Calculated properties

Within r²SCAN, trigonal Ge3Si (P3m1, #156) (ε_biax = +1.5% in the (0001) plane) is found to have an out-of-plane strain ε_⊥ for the (0001) orientation of -0.409 %.

Within r2SCAN+rVV10, B2 CoFe (Pm-3m, #221) is found to have a θ_D from the mean sound velocity of 547.0 K.

trigonal Rb2ZnNiCl6 (P-3m1, #164) was studied in rSCAN, where its magnetization M equals 0.20 μ_B/atom.

rock salt chromium mononitride was studied in GGA-PBE (remark: not the ground state), where its V/N equals 8.9 Å3/atom. Experiment gives it a volume of 8.92 Å³/atom (diffraction).

Within revPBE+D3, monoclinic Al4GeO8 (C2/m, #12) is found to have an effective mass of electrons of 0.44 m_e.

Within PBE+D3(BJ), rhombohedral Bi2Sb2S3Se3 (R3m, #160) (+0.5% axial strain in the [1-100] direction) is found to have a V/N of 25.9 Å3/atom.

Sr2FeNbO6 (P4/mmm) (+3% biaxial strain in the (110) plane) was studied in MACE-MPA-0 (machine-learned potential), where its strain-induced change in total energy equals 18.35 meV atom⁻¹ and its mean in-plane normal stress in the tension-positive convention equals 7.160 GPa.

Within PET-MAD-S 1.6+D3(BJ) (machine-learned potential), rhombohedral gallium(II) telluride (R3m, #160) (remark: without LO-TO splitting) is found to have a maximum zone-center phonon frequency (no LO-TO splitting) of 292 cm^-1. Experimentally, GaTe (monoclinic layered, C2/m) has a highest zone-centre phonon of 280 cm⁻¹ (300 K, Raman spectroscopy).

Within GGA-PBEsol, a 2D sheet of tin(II) selenide (strained +4.5% along both in-plane axes) is found to have an E_vac − E_CBM of 3.70 eV.

Within PET-OMat-S (machine-learned potential), orthorhombic MnFeIrNi5 (Pmm2, #25) is found to have a lowest zone-center optical phonon frequency (negative if imaginary) of 123.8 cm^-1.

rhombohedral sodium niobium oxide (R3m, #160) was studied in PBEsol+SOC, where its theoretical energy gap equals 2.20 eV. In experiments on NaNbO3 (orthorhombic perovskite, Pbcm), the band gap is 3.45 eV.

Within CHGNet 0.3.0 (machine-learned potential), trigonal InGaAs2 (P3m1, #156) is found to have a bulk modulus K of 43 GPa.

cubic V6GaSn (Pm-3, #200) (non-spin-polarized) was studied in PW91, where its electronic density of states near the Fermi level (within about 0.2 eV) equals 1.774 states/eV per atom.

Within GGA-PBEsol, monoclinic Sc5AlIn2N8 (P2, #3) is found to have a direction-averaged hole mass m_h (harmonic mean) of 0.652 m_e.

orthorhombic AlB2N3 (Cmc21, #36) (external pressure of 16 GPa) was studied in r²SCAN, where its V/N equals 6.9 Å3/atom.

Within r²SCAN, Cr4S3Se3 (R3) (+1.6% uniaxial strain along [0001]) is found to have an average transverse strain of -0.363 %.